Calculated properties

Within r2SCAN+rVV10, In3AsSe2S (space group R3m, rhombohedral) is found to have an E_f of -0.6 eV atom⁻¹.

Within r2SCAN+rVV10, K2BeSe2 (space group Ibam, orthorhombic) is found to have an E_f of -1.2 eV atom⁻¹.

Si3O4NCl (space group Cm, monoclinic) was studied in PBEsol, harmonic, where its lowest Γ-point optical phonon frequency (PBEsol, negative if imaginary) equals 95 cm-1, its PBEsol maximum zone-center phonon frequency without the nonanalytic term equals 1090 cm-1, its min ωph(q) over cell-doubling q (PBEsol, < 0 if imaginary) equals 61 cm-1, its largest imaginary phonon frequency from PBEsol (shown as negative, 0 if none) equals 0 cm-1, its PBEsol highest phonon frequency ω_max equals 1150 cm-1 and its ⟨ωph⟩ from PBEsol equals 515 cm-1.

Within r2SCAN+rVV10, CsBTeS (space group Immm, orthorhombic) is found to have a calculated band-gap energy of 1.8 eV.

Within DFT-r2SCAN, SrMgZn4P4 (space group P21/m) is found to have a density ρ of 4.36 g/cm^3, an energy relative to competing phases of 22 meV/atom and an atomisation energy per atom of 2.93 eV atom⁻¹.

Within r2SCAN, for one domain at 0 K, Li2SrTiO4 (space group I-42m, tetragonal) is found to have a magnitude of the longitudinal piezoelectric coefficient d33 along c of 0.0 pC/N.

ordered Ba0.5Sr0.5Pt (space group P-6m2, hexagonal) was studied in r2SCAN+rVV10, where its Drude plasma energy (maximum over directions) equals 1.93 eV and its ratio of the largest to the intermediate principal plasma frequency equals 1.3.

LuNi2B2C (space group I4/mmm, tetragonal) was studied in DFT-r2SCAN, where its volume per atom equals 10 Å³ per atom.

ScTaS4 (space group P2/m, monoclinic) was studied in r2SCAN, of the electrons alone, at long wavelengths, where its n equals 3.149 and its birefringence δ equals 1.432.

MgBe2As2 (space group P-3m1, trigonal) was studied in a calculation of effective masses (r2SCAN on HSE06's structure, without spin-orbit coupling), where its average effective mass of holes with the r²SCAN functional equals 0.59 m0, its electron DOS mass equals 0.50 m0, its m*e along the lightest axis equals 0.24 m0, its heaviest principal electron mass equals 0.37 m0, its splitting between the lowest and next conduction bands at the conduction band minimum equals 5.00 eV and its valence-band DOS effective mass equals 1.04 m0.

Ti3B4N (space group R-3m, rhombohedral) was studied in DFT-r2SCAN, where its density ρ equals 4.75 g/cm^3, its atomisation energy per atom equals 6.72 eV atom⁻¹ and its density of states at the Fermi energy equals 0.335 per eV per atom.

Within DFT-r2SCAN, NaSm(CO3)2 (space group R-3, rhombohedral) is found to have a volume per atom of 12 Å³ per atom.

Co3RhGe4 (space group R3, rhombohedral) was studied in DFT-r2SCAN, where its magnetic moment equals 0.0 μ_B/atom.

Within DFT-HSE06, TiPN3 (space group Amm2, orthorhombic) is found to have a calculated minimum direct band gap of 1.74 eV.

Zr4RhCu (space group P4/mmm, tetragonal) was studied in DFT-r2SCAN, where its magnetic moment equals 0.0 μ_B/atom.

MgSb2O6 (space group P-31m, trigonal) was studied in DFT-r2SCAN, where its volume per atom equals 12 Å³ per atom. Experiment gives MgSb2O6 (P42/mnm) a volume of 10.97 Å³/atom (diffraction).

K2Nb2O5 (space group P4/mmm) was studied in DFT-r2SCAN, where its second-largest principal plasma energy ħω_p as a fraction of the largest equals 0.57, its average interband ε2 from 800 to 2500 nm equals 0.4, its ⟨σ_abs⟩/V over the 700–1350 nm band for a small sphere in H₂O equals 17.6 μm² per μm³ and its ⟨σ_abs⟩/V over the 400–700 nm band for a small sphere in H₂O equals 19.2 μm² per μm³.

Within r2SCAN+rVV10, K8Li6Be6SiF30 (space group P3, trigonal) is found to have a magnetic moment of 0.0 μ_B/atom.

Within r2SCAN, from the optical spectrum, ScPtSn (space group Pnma) is found to have an intraband plasma frequency of 3.89 eV.

Na6HS2F (space group Fm-3m, cubic) was studied in r2SCAN+rVV10, where its calculated band-gap energy equals 4.2 eV.

Li3Sc(BO3)2 (space group P-3, trigonal) was studied in DFT-HSE06, where its calculated band-gap energy equals 7.0 eV.

Sr2TaO3N (space group Immm, orthorhombic) was studied in a calculation of effective masses (r2SCAN on HSE06's structure, without spin-orbit coupling) (remark: or more), where its heaviest principal electron mass equals 50 m0.

BiHg2BeF7 (space group Pc, monoclinic) was studied in DFT-HSE06, where its static k value equals 12.

Hg2O (space group Cmcm, orthorhombic) was studied in r2SCAN+rVV10, where its E_f equals -0.3 eV atom⁻¹.

Na2AgInF6 (space group R3, rhombohedral) was studied in DFT-HSE06, where its magnetic moment equals 0.0 μ_B/atom.

Within DFT-r2SCAN, BaIr2P2 (space group I4/mmm, tetragonal) is found to have an E_f of -1.0 eV atom⁻¹.

Within DFT-r2SCAN, LiBeH2(BH4) (space group C2, monoclinic) is found to have a volume per atom of 11 Å³ per atom.

MgIn3AsTe4 (space group Cm, monoclinic) was studied in DFT-PBE, where its E_f equals -0.4 eV atom⁻¹.

Within DFT-PBEsol, Zr3InN (space group Cmcm, orthorhombic) is found to have an E_f of -1.0 eV atom⁻¹.

Within RPBE, ScTiPt2 (space group Fm-3m, cubic) (compare: mixture) is found to have a volume calculated with the RPBE functional of 17.41 Å³ per atom and a ΔEf (RPBE) of -0.958 eV atom⁻¹.

RbLaS2 (space group R-3m) was studied in r2SCAN+rVV10, where its highest Γ-point phonon frequency without LO–TO splitting equals 246 cm-1, its dominant Raman peak position (120–400 cm⁻¹ window) equals 192 cm-1, its Raman efficiency of the most intense line between 120 and 400 cm⁻¹ equals 310.6 10⁻⁹ per cm and steradian, its Raman efficiency summed over all non-longitudinal modes between 120 and 400 cm⁻¹ equals 359.3 10⁻⁹ per cm and steradian and its peak area of the strongest Raman mode in the 120–400 cm⁻¹ region normalized to the area of the entire spectrum equals 86 %.

Au2BrCl (space group Pmma) was studied in r2SCAN+rVV10, where its magnetic moment equals 0.0 μ_B/atom.